Experiment gives unstrained CuGaO2 (R-3m) a density of 6.034 g/cm³ (X-ray). Experiment gives unstrained CuGaO2 (delafossite, R-3m) a = 2.977, c = 17.171 Å. PBEsol gives delafossite CuGaO2 in R-3m (+3.6% uniaxial strain along [0001]) a lattice constant a of 2.944 Å, a lattice constant c of 17.76 Å, a density of 6.175 g/cm³, a mean distance to the nearest neighbour of 1.925 Å, a shortest distance from O to its first shell of neighbours of 1.899 Å and a longest distance from O to its first shell of neighbours of 2.004 Å. PBEsol gives ZnSiN2 in R3m (+1.5% biaxial strain in the (11-20) plane) a lattice constant a of 3.083 Å, a lattice constant c of 15.71 Å, a density of 4.736 g/cm³, a mean distance to the nearest neighbour of 1.784 Å, a shortest distance from N to its first shell of neighbours of 1.660 Å and a longest distance from N to its first shell of neighbours of 2.133 Å. As measured, SZn (F-43m) at ambient pressure has a = 5.41 Å (quoted from Landolt-Börnstein). As measured, SZn (β, cubic, F-43m) at ambient pressure has a density of 4.102 g/cm³. PBEsol gives zinc-blende SZn (pressure: 3 GPa) a lattice constant a of 5.297 Å, a density of 4.355 g/cm³, a mean distance to the nearest neighbour of 2.294 Å, a shortest distance from S to its first shell of neighbours of 2.294 Å, a longest distance from S to its first shell of neighbours of 2.294 Å and a change in volume of -3.432 %. Experiment gives TiN (Fm-3m) a = 4.24 Å (cubic, 298 K) and a density of 5.44 g/cm³ (cubic, theoretical (X-ray) density). r2SCAN predicts that rock-salt TiN in Fm-3m has a lattice constant a of 4.232 Å, a density of 5.420 g/cm³, a mean distance to the nearest neighbour of 2.116 Å and a mean distance from Ti to its 6 nearest neighbours of 2.116 Å. PBEsol predicts that InBN2 in P-4m2 has a lattice constant a of 2.916 Å, a lattice constant c of 4.644 Å, a density of 6.459 g/cm³, a mean distance to the nearest neighbour of 1.774 Å, a shortest distance from B to its first shell of neighbours of 1.664 Å and a longest distance from B to its first shell of neighbours of 1.664 Å. In the lab, TeZn (hexagonal high-temperature form, P63mc) at ambient pressure shows a = 4.31, c = 7.09 Å (high-temperature form, above 430 C). In the lab, TeZn (zincblende, F-43m) at ambient pressure shows a density of 5.636 g/cm³. PBEsol gives wurtzite TeZn in P6_3mc (pressure: 4.5 GPa) a lattice constant a of 4.170 Å, a lattice constant c of 6.884 Å, a density of 6.181 g/cm³, a mean distance to the nearest neighbour of 2.562 Å, a shortest distance from Zn to its first shell of neighbours of 2.562 Å and a longest distance from Zn to its first shell of neighbours of 2.565 Å. In experiments on unstrained ScTe (NiAs type, P63/mmc), a = 4.12, c = 6.748 Å. In experiments on unstrained ScTe (hexagonal, P63/mmc), the density is 5.65 g/cm³ (298 K). PBEsol gives NiAs-type ScTe in P63/mmc (+1.2% uniaxial strain along [0001]) a lattice constant a of 4.021 Å, a lattice constant c of 7.023 Å, a density of 5.829 g/cm³, a mean distance to the nearest neighbour of 2.910 Å, a shortest distance from Te to its first shell of neighbours of 2.910 Å and a longest distance from Te to its first shell of neighbours of 2.910 Å. Experiment gives C2CaMgO6 (dolomite, R-3) at ambient pressure a = 4.842, c = 15.95 Å and a density of 2.9 g/cm³ (298 K, approximate). PBEsol predicts that dolomite C2CaMgO6 in R-3 (pressure: 3 GPa) has a lattice constant a of 4.790 Å, a lattice constant c of 15.56 Å, a density of 2.971 g/cm³, a mean distance to the nearest neighbour of 1.472 Å, a shortest distance from Ca to its first shell of neighbours of 2.341 Å and a longest distance from Ca to its first shell of neighbours of 2.341 Å. In the lab, BeO4S (I-4) shows a = 4.49, c = 6.9 Å (diffraction) and a density of 2.5 g/cm³ (tetragonal, 298 K). PBEsol gives α-BeO4S a lattice constant a of 4.520 Å, a lattice constant c of 6.929 Å, a density of 2.465 g/cm³ and a mean distance to the nearest neighbour of 1.505 Å. PBEsol predicts that TiSiC2 in P3m1 (+1% uniaxial strain along [0001]) has a lattice constant a of 3.232 Å, a lattice constant c of 5.108 Å, a density of 3.594 g/cm³, a mean distance to the nearest neighbour of 1.916 Å, a shortest distance from Ti to its first shell of neighbours of 1.964 Å and a longest distance from Ti to its first shell of neighbours of 2.112 Å. Experimentally, Ag (Fm-3m) at ambient pressure has a density of 10.4 g/cm³ (298 K). Experimentally, Ag (fcc, Fm-3m) at ambient pressure has a = 4.086 Å (298 K). PBEsol gives fcc Ag (pressure: 9 GPa) a lattice constant a of 3.970 Å, a density of 11.45 g/cm³, a mean distance to the nearest neighbour of 2.807 Å, a shortest distance from Ag to its first shell of neighbours of 2.807 Å, a longest distance from Ag to its first shell of neighbours of 2.807 Å and a change in volume of -6.118 %. PBEsol predicts that GaGeHSr in P3m1 has a lattice constant a of 4.198 Å, a lattice constant c of 4.858 Å, a density of 5.174 g/cm³, a mean distance to the nearest neighbour of 2.111 Å, a shortest distance from Ga to its first shell of neighbours of 1.747 Å and a longest distance from Ga to its first shell of neighbours of 1.747 Å. PBEsol gives AsB2Sb in P-4m2 a lattice constant a of 3.531 Å, a lattice constant c of 5.017 Å, a density of 5.794 g/cm³, a mean distance to the nearest neighbour of 2.138 Å, a shortest distance from B to its first shell of neighbours of 2.108 Å and a longest distance from B to its first shell of neighbours of 2.227 Å. In experiments on MgO (Fm-3m) at ambient pressure, a = 4.216 Å. In experiments on MgO (periclase, Fm-3m) at ambient pressure, the density is 3.6 g/cm³ (specific gravity). PBEsol gives rock-salt MgO (pressure: 4.5 GPa) a lattice constant a of 4.179 Å, a density of 3.669 g/cm³, a mean distance to the nearest neighbour of 2.089 Å, a shortest distance from Mg to its first shell of neighbours of 2.089 Å, a longest distance from Mg to its first shell of neighbours of 2.089 Å and a change in volume of -2.666 %. Measurements on AlRu (Pm-3m) find a = 2.992 Å (diffraction) and a density of 7.95 g/cm³ (B2). PBEsol gives B2 AlRu in Pm-3m a lattice constant a of 2.976 Å, a density of 8.065 g/cm³, a mean distance to the nearest neighbour of 2.578 Å, a shortest distance from Al to its first shell of neighbours of 2.578 Å and a longest distance from Al to its first shell of neighbours of 2.578 Å. PBEsol gives AlBN2 in R3m (-0.8% isotropic strain within the (0001) plane) a lattice constant a of 2.824 Å, a lattice constant c of 14.06 Å, a density of 3.376 g/cm³, a mean distance to the nearest neighbour of 1.637 Å, a shortest distance from B to its first shell of neighbours of 1.518 Å and a longest distance from B to its first shell of neighbours of 1.518 Å. PBEsol gives TiVC2 in P4/mmm a lattice constant a of 2.975 Å, a lattice constant c of 4.192 Å, a density of 5.500 g/cm³ and a mean distance to the nearest neighbour of 2.096 Å. As measured, IrNb (P4/mmm) has a = 2.848, c = 3.863 Å (diffraction) and a density of 15.2 g/cm³ (L1_0). PBEsol gives CuAu-type IrNb a lattice constant a of 2.842 Å, a lattice constant c of 3.856 Å, a density of 15.21 g/cm³ and a mean distance to the nearest neighbour of 2.785 Å. Experiment gives AlCaHSi (P3m1) a = 4.133, c = 4.761 Å (powder). PBEsol gives AlCaHSi in P3m1 a lattice constant a of 4.121 Å, a lattice constant c of 4.547 Å, a density of 2.387 g/cm³, a mean distance to the nearest neighbour of 2.088 Å, a shortest distance from Al to its first shell of neighbours of 1.764 Å and a longest distance from Al to its first shell of neighbours of 1.764 Å. r2SCAN predicts that SnSi3 in P3m1 (-2% biaxial strain in the (0001) plane) has a lattice constant a of 3.945 Å, a lattice constant c of 6.732 Å, a density of 3.715 g/cm³, a mean distance to the nearest neighbour of 2.402 Å, a shortest distance from Si to its first shell of neighbours of 2.354 Å and a longest distance from Si to its first shell of neighbours of 2.598 Å. Experiment gives unstrained CSi (2H wurtzite, P63mc) a density of 3.2 g/cm³ (single crystal, X-ray density, X-ray diffraction). Experiment gives unstrained CSi (α, hexagonal, P63mc) a = 3.082, c = 5.039 Å. PBEsol predicts that wurtzite CSi (+2% isotropic strain within the (0001) plane) has a lattice constant a of 3.137 Å, a lattice constant c of 5.027 Å, a density of 3.108 g/cm³, a mean distance to the nearest neighbour of 1.902 Å, a shortest distance from Si to its first shell of neighbours of 1.902 Å and a longest distance from Si to its first shell of neighbours of 1.912 Å. PBEsol gives Co2ZrSi2 in I4/mmm (at 15 GPa) a lattice constant a of 3.623 Å, a lattice constant c of 9.390 Å, a density of 7.149 g/cm³, a mean distance to the nearest neighbour of 2.303 Å, a shortest distance from Co to its first shell of neighbours of 2.178 Å and a longest distance from Co to its first shell of neighbours of 2.178 Å. Experiment gives AlCo (Pm-3m) a = 2.86 Å and a density of 6.14 g/cm³ (B2, from lattice parameters). PBEsol predicts that CsCl-type AlCo has a lattice constant a of 2.823 Å, a density of 6.345 g/cm³, a mean distance to the nearest neighbour of 2.444 Å and a mean distance from Co to its 8 nearest neighbours of 2.444 Å. PBEsol gives MgSe2Zn in R-3m (-3.6% [0001] uniaxial strain) a lattice constant a of 3.827 Å, a lattice constant c of 17.92 Å, a density of 5.428 g/cm³, a mean distance to the nearest neighbour of 2.651 Å, a shortest distance from Mg to its first shell of neighbours of 2.700 Å and a longest distance from Mg to its first shell of neighbours of 2.700 Å.